We ran LDA on cubic perovskite CaSnO3 and found that its atomic volume is 12.8 Å³/atom. In the lab, it shows a volume of 10.97 Å³/atom (diffraction). When MgBi2SnO6 (Cm) is calculated with PET-MAD-S 1.6 (machine-learned potential), the atomic volume is 13.8 Å³/atom. When Ag2Cu2Al (Immm) ((100)-plane biaxial strain: -1.2%) is calculated with EAM (force field), the atomic volume is 15.0 Å³/atom. We ran PBEsol+D3(BJ) on ordered Hg0.5Cd0.5Se (P3m1) (under 2 GPa pressure) and found that its atomic volume is 26.9 Å³/atom. When orthorhombic NiGe ((001)-plane biaxial strain: -2.4%) is calculated with PBE, the atomic volume is 13.7 Å³/atom. In the lab, unstrained NiGe (Pnma) shows a volume of 13.40 Å³/atom (diffraction). When SnP3 (R-3m) is calculated with optB88-vdW, the atomic volume is 21.9 Å³/atom. Measurements on it find a volume of 20.65 Å³/atom (diffraction). We ran PBEsol on GeSc2SeTe3 (Imm2) (uniaxial strain ∥ [010]: -1.6%) and found that its atomic volume is 26.4 Å³/atom. We ran rigid-ion Morse (force field) on CoNi3O4 (P2/m) (+1.5% uniaxial strain along [100]) and found that its atomic volume is 9.3 Å³/atom. When RuNi2Si6 (P-3m1) is calculated with LDA, the atomic volume is 13.4 Å³/atom. When cubic CsO4Cl (F-43m) (+2.4% biaxial strain in the (111) plane) is calculated with revPBE, the atomic volume is 23.7 Å³/atom. In experiments on unstrained CsO4Cl (F-43m), the volume is 21.01 Å³/atom (diffraction). When MgTlGe (P63mc) is calculated with PBEsol, the atomic volume is 24.5 Å³/atom. We ran PBEsol on Co3S4 (Fd-3m) (uniaxial strain ∥ [001]: +1.5%) and found that its atomic volume is 13.7 Å³/atom. Measurements on unstrained Co3S4 (Fd-3m) find a volume of 14.84 Å³/atom (diffraction). We ran PBEsol on ordered Sr0.5Ca0.5TaO3 (I-42m) and found that its atomic volume is 12.6 Å³/atom. When Pb3Sn2TiO9 (Pm) is calculated with MACE-MPA-0+D3(BJ) (machine-learned potential), the atomic volume is 13.6 Å³/atom. We ran Buckingham (force field) on rutile TiO2 (P42/mnm) (-0.75% biaxial strain in the (001) plane) and found that its atomic volume is 10.0 Å³/atom. Experimentally, unstrained TiO2 (P42/mnm) has a volume of 10.41 Å³/atom (diffraction). When InGa3Al2P6 (Pm) is calculated with SevenNet-l3i5 (machine-learned potential), the atomic volume is 21.7 Å³/atom.